First-principles data

| Crystal | Symmetry | System | measured | Theory | Remark | Result |
|---|---|---|---|---|---|---|
| gallium nitride (GaN) | Fm-3m | on the lattice of ScN | - | WC | doubtful | near-Fermi-level density of states (DOS, window half-width ≈ 0.2 eV) 0.107 states/eV per atom |
| Pb2SbTaO6 | P4/mmm | at 8 GPa | - | PW91 | - | near-Fermi-level density of states (DOS, window half-width ≈ 0.2 eV) 0.216 states/eV per atom |
| Mo6GaAl | Pm-3 | - | - | PBEsol | - | near-Fermi-level density of states (DOS, window half-width ≈ 0.2 eV) 0.441 states/eV per atom |
| Ti2GaAl | P4/mmm | +2.25% biaxial strain in the (001) plane | - | PBE | - | near-Fermi-level density of states (DOS, window half-width ≈ 0.2 eV) 0.862 states/eV per atom; E_strain 7.743 meV per atom; average in-plane stress (tensile positive) 3.464 GPa |
| Fe2C | Pnnm | +1.5% biaxial strain in the (100) plane | - | LDA | - | near-Fermi-level density of states (DOS, window half-width ≈ 0.2 eV) 0.783 states/eV per atom; degree of spin polarisation around EF -55.52 %; maximum site-projected spin moment 1.757 Bohr magnetons |
| LiIn | Pm-3m | on the lattice of LiPb | - | r2SCAN | - | near-Fermi-level density of states (DOS, window half-width ≈ 0.2 eV) 0.335 states/eV per atom; Fermi-surface average of vF 12.30 10⁵ m/s; isotropic shear modulus μ (Hill approximation) 10.16 GPa; Hill-averaged Young's modulus 25.70 GPa; C11 20.05 GPa; C12 17.21 GPa |
| cobalt monosilicide (CoSi) | P63/mmc | - | - | PBE | - | near-Fermi-level density of states (DOS, window half-width ≈ 0.2 eV) 0.893 states/eV per atom; total energy with respect to the P213 structure 675.7 meV per atom |
| Sr2HfTaO6 | P4/mmm | - | - | PBE | - | near-Fermi-level density of states (DOS, window half-width ≈ 0.2 eV) 0.239 states/eV per atom |
| PtCu | Cmmm | - | - | PBEsol | doubtful | near-Fermi-level density of states (DOS, window half-width ≈ 0.2 eV) 0.476 states/eV per atom |
| LiRuIn2 | Fm-3m | - | - | PBE+SOC | - | near-Fermi-level density of states (DOS, window half-width ≈ 0.2 eV) 0.488 states/eV per atom; Fermi-surface average of vF 6.410 10⁵ m/s |
| PbZn4Se5 | I4/mmm | - | - | PBEsol | - | near-Fermi-level density of states (DOS, window half-width ≈ 0.2 eV) 0.199 states/eV per atom |
| nickel (Ni) | - | -1.5% biaxial strain in the (001) plane | unstrained Ni (Fm-3m): ordered moment = 0.6 μB (for Ni, reduced to saturation at 0 K) | PBEsol | - | near-Fermi-level density of states (DOS, window half-width ≈ 0.2 eV) 1.679 states/eV per atom; Fermi-surface average of vF 2.837 10⁵ m/s; degree of spin polarisation around EF -79.49 %; maximum site-projected spin moment 0.713 Bohr magnetons |
| In4GaAsSb4 | R-3m | at 1 GPa | - | LAK | - | near-Fermi-level density of states (DOS, window half-width ≈ 0.2 eV) 0.566 states/eV per atom |
| PtNi3 | P2/m | at 8 GPa | - | PBE | - | near-Fermi-level density of states (DOS, window half-width ≈ 0.2 eV) 1.381 states/eV per atom; Fermi-surface average of vF 2.777 10⁵ m/s; degree of spin polarisation around EF -52.00 %; maximum site-projected spin moment 0.675 Bohr magnetons |
| Li2AuBi | F-43m | - | - | PBE | - | near-Fermi-level density of states (DOS, window half-width ≈ 0.2 eV) 0.123 states/eV per atom |
| TaW2N3 | R32 | +1% biaxial strain in the (0001) plane | - | PBEsol | - | near-Fermi-level density of states (DOS, window half-width ≈ 0.2 eV) 0.457 states/eV per atom; E_strain 4.422 meV per atom; average in-plane stress (tensile positive) 6.929 GPa |